| Crystal | Space group | System | experiment | Functional | Remark | Result |
|---|---|---|---|---|---|---|
| ilmenite CdSnO3 | R-3, #148 | germanium substituting for oxygen, 1 of 24 replaced | undoped CdSnO3 (ilmenite, R-3): band gap = 3.07 eV | DD-RSH-CAM | - | calculated widest gap near the Fermi level 2.396 eV; calculated gap between filled and empty levels 1.082 eV |
| Sr2CrTaO6 | I4/m | neutral O vacancy (4-fold site), 30-atom cell | - | HISS | not the ground state | calculated widest gap near the Fermi level 1.812 eV; calculated gap between filled and empty levels 1.812 eV; net spin moment of the cell 9 μB; largest spin moment on one atom 3.044 μB |
| CsAg3F6 | P1, #1 | neutral interstitial silver, supercell size: 30 atoms | - | hybrid DFT (HSE06) | - | calculated widest gap near the Fermi level 1.170 eV; net spin moment of the cell 1 μB; largest spin moment on one atom 0.576 μB |
| ZrTiFe2Ir2Al2 | P-4m2 | Ru substituting for Fe, 1 in 8 | - | DSH | - | calculated widest gap near the Fermi level 1.600 eV; calculated gap between filled and empty levels 1.600 eV |
| HfPtS2Se2 | P-3m1, #164 | neutral platinum-on-sulfur antisite, supercell size: 24 atoms | - | evGW0@r2SCAN | - | calculated widest gap near the Fermi level 1.727 eV; calculated gap between filled and empty levels 1.727 eV |
| K3Ag3Sb2 | R-3m | - | - | DD-RSH-CAM | - | calculated widest gap near the Fermi level 1.962 eV; calculated gap between filled and empty levels 1.962 eV |
| MnIn2GeO6 | R3, #146 | gallium substituting for manganese, 1 of 4 replaced | - | hybrid DFT (HSE06) | doubtful: the moment doesn't fit the electron count, so bands are partly filled on this k-mesh | calculated widest gap near the Fermi level 1.363 eV; calculated gap between filled and empty levels 0.000 eV; net spin moment of the cell 15 μB; largest spin moment on one atom 4.568 μB |
| SnSi7Ge8 | P3m1, #156 | neutral tin-on-silicon antisite (site 1 of 3), supercell size: 32 atoms | - | mBEEF | - | calculated widest gap near the Fermi level 0.534 eV; calculated gap between filled and empty levels 0.534 eV |
| NaAlSe2 | C2/m, #12 | neutral vacant selenium site (4-fold site), supercell size: 32 atoms | - | r2SCAN+D4 | - | calculated widest gap near the Fermi level 2.466 eV; calculated gap between filled and empty levels 2.466 eV |
| In2GaP3 | R3 | neutral P vacancy (site 1 of 4), 24-atom cell | - | PBEsol+D3(BJ) | - | calculated widest gap near the Fermi level 0.377 eV; calculated gap between filled and empty levels 0.000 eV |
| GaAl5As4Sb2 | P3m1, #156 | zinc substituting for aluminum (site 2 of 5), 1 of 20 replaced | - | revPBE0 | doubtful | calculated widest gap near the Fermi level 1.192 eV; net spin moment of the cell 0.000 μB; largest spin moment on one atom 0.000 μB |
| kesterite Cu2ZnSnSe4 | - | gold substituting for copper (site 1 of 2), 1 of 10 replaced | undoped Cu2ZnSnSe4 (tetragonal (kesterite or stannite), I-4): band gap = 0.93 eV (300 K, spectroscopic ellipsometry) | hybrid DFT (HSE06) | - | calculated widest gap near the Fermi level 0.686 eV; calculated gap between filled and empty levels 0.686 eV |
| Fr2NaTlF6 | Fm-3m | - | - | hybrid DFT (HSE06) | - | calculated widest gap near the Fermi level 5.506 eV; calculated gap between filled and empty levels 5.506 eV |
| In5Ga2P5As2 | Imm2, #44 | tellurium substituting for arsenic (next to 4 In), 1 of 4 replaced | - | r2SCAN-L | - | calculated widest gap near the Fermi level 0.558 eV; calculated gap between filled and empty levels 0.000 eV |
| Sc2GaAlN4 | Pm, #6 | - | - | SCAN+rVV10 | - | calculated widest gap near the Fermi level 3.022 eV; calculated gap between filled and empty levels 3.022 eV |
| NiRhF6 | P312, #149 | neutral interstitial fluorine, supercell size: 24 atoms | - | r2SCAN+rVV10 | - | calculated widest gap near the Fermi level 0.600 eV; calculated gap between filled and empty levels 0.256 eV |